Calculated properties

crystal; symmetry; case; theory; result; experiment
NaCl-type barium oxide; -; -; revTPSS; bulk modulus 73 GPa; bulk modulus = 74.06 GPa (298 K, isothermal)
LaNi12B6; Cmc21; -; r²SCAN+rVV10; formation energy -0.41 eV/atom; -
Pb3BiV3O12; Cc, monoclinic; using the r²SCAN-relaxed structure; DD-r²SCANH with spin-orbit coupling; computed band gap 4.12 eV; -
rutile tin dioxide; -; -; rVV10; formation energy -1.78 eV/atom; formation enthalpy = -138.8 kcal/mol (rutile)
cesium silver bismuth bromide double perovskite; -; -; r²SCAN+rVV10; volume 35.5 Å³/atom; -
monoclinic lanthanum phosphate; -; -; PET-OMATPES (a learned potential that was trained on r²SCAN), at its own relaxed structure and not DFT's; volume 12.8 Å³/atom; volume = 12.74 Å³/atom (diffraction)
neodymium orthoferrite perovskite; -; -; LAK; "lattice constant a 5.664 Å; lattice constant b 7.848 Å; lattice constant c 5.489 Å"; a = 5.584, b = 7.764, c = 5.453 Å (powder XRD, on the paper's own axes)
P-phase NaNbO3; Pbcm; -; optB86b-vdW; formation energy -2.67 eV/atom; formation enthalpy = -2.668 eV/atom (orthorhombic, 298 K)